First-principles data

DD-RSH-CAM gives Cs2Ac2SeS3 (space group Pm) (uniaxially strained by +1.6% along [100]) a theoretical band gap of 4.24 eV.

r²SCAN+D3(BJ) predicts that InAl3P3As (space group Amm2) has a theoretical band gap of 1.69 eV.

HSE06+D3 gives AlPGeS (space group P3m1) a theoretical band gap of 1.73 eV.

HISS gives LiAg (space group R-3m) a theoretical band gap of 0.00 eV.

Experiment gives unstrained MoC (phase not stated) a band gap of 0 eV (a metal, no gap). GGA-PBEsol predicts that gamma-MoC (+2% biaxial strain in (0001), no Poisson relaxation) has a theoretical band gap of 0.00 eV.

HSE gives Ta2FeCoNi4 (space group Cmmm) (remark: doubtful: the cell isn't fully relaxed) a theoretical band gap of 0.00 eV.

HISS predicts that Cu3S2 (space group R32) (keeping the Pd3S2 lattice) has a theoretical band gap of 0.00 eV.

HSE gives CaMgAsN3 (space group P2_1) a theoretical band gap of 4.11 eV.

MS-PBEl gives Cu2CdPbS2Se2 (space group C2) (keeping the Cu2CdGeS2Se2 lattice) a theoretical band gap of 0.00 eV.

DFT-LDA gives K2CdGeS4 (space group I-4) a theoretical band gap of 2.15 eV.

vdW-DF gives Cu5SnSi (space group P4/mmm) a theoretical band gap of 0.00 eV.

LDA (VWN) gives ordered Mg0.75Zn0.25O (space group Pm-3m) (uniaxially strained by -1.5% along [111]) a theoretical band gap of 2.35 eV.

HSEsol predicts that CsKCd2As2 (space group P4mm) (keeping the RbKCd2As2 lattice) has a theoretical band gap of 0.89 eV.

HSE predicts that CdZn2SeTe2 (space group P2) (+1.2% uniaxial strain along [010]) has a theoretical band gap of 0.96 eV.

HSE predicts that RbBaAs (space group P6_3/mmc) (keeping the KBaAs lattice) has a theoretical band gap of 1.19 eV.

optB88-vdW predicts that Ta2Nb2CN3 (space group Pmm2) has a theoretical band gap of 0.00 eV.

WC gives IrRhCu2 (space group P4mm) a theoretical band gap of 0.00 eV.

HSE predicts that Ti2NbPd (space group Cmmm) has a theoretical band gap of 0.00 eV.

r²SCAN predicts that Mg2PbSnS4 (space group P2/m) has a theoretical band gap of 0.86 eV.

HSE predicts that ordered Hg0.25Cd0.75O (space group Pmmm) (uniaxially strained by -1.5% along [010]) has a theoretical band gap of 0.00 eV.

DFT-LDA predicts that CdHg2Zn2Se5 (space group R3m) (under biaxial strain of +3.6% in the (0001) plane) (remark: doubtful: the gap is so narrow that the bands may be crossed or inverted) has a theoretical band gap of 0.02 eV.

HSE12s+SOC predicts that In2AuBi3 (space group Cm) has a theoretical band gap of 0.00 eV.

r²SCANh gives Pb4SSe2Te (space group R3m) (+3% biaxial strain in (11-20), no Poisson relaxation) a theoretical band gap of 1.29 eV.

HSEsol gives CdSbP (space group I2_12_12_1) (keeping the CdAsP lattice) a theoretical band gap of 0.66 eV.

GGA-PBEsol gives Rb2InGaH4 (space group Amm2) a theoretical band gap of 0.95 eV.

When unstrained LaGaO3 (Pnma) is measured, the band gap is 4.4 eV. rev-vdW-DF2 predicts that orthorhombic LaGaO3 (space group Pnma) (+1.5% shear strain between [001] and [010]) has a theoretical band gap of 3.56 eV.

r²SCAN predicts that Y3ScO6 (space group R-3) ([11-20] axis strained by +2%, remaining dimensions unchanged) has a theoretical band gap of 5.09 eV.

HSEsol+SOC gives In2Al2SbAs3 (space group Cm) a theoretical band gap of 0.98 eV.

HSE gives NaBaSb (space group F-43m) a theoretical band gap of 1.83 eV.

HSE predicts that YGaAl2N4 (space group Pmm2) (uniaxially strained by +1.2% along [010]) has a theoretical band gap of 3.09 eV.

HSE12 predicts that Fe3Rh (space group Pm-3m) (remark: not the ground state) has a theoretical band gap of 0.00 eV.

HSEsol predicts that InAl3N2P2 (space group Cm) (remark: doubtful) has a theoretical band gap of 0.30 eV.